- BaGeMg₄Si₂ [P4/mmm]: SevenNet-0 (machine-learned potential) volume 23 Å³ per atom
- Cl₆K₂Ta [Fm-3m], +0.5% biaxial strain in the (110) plane: PBEsol volume 26 Å³ per atom; vs lab value: unstrained Cl6K2Ta (Fm-3m): volume = 27.72 Å³/atom (293 K, diffraction)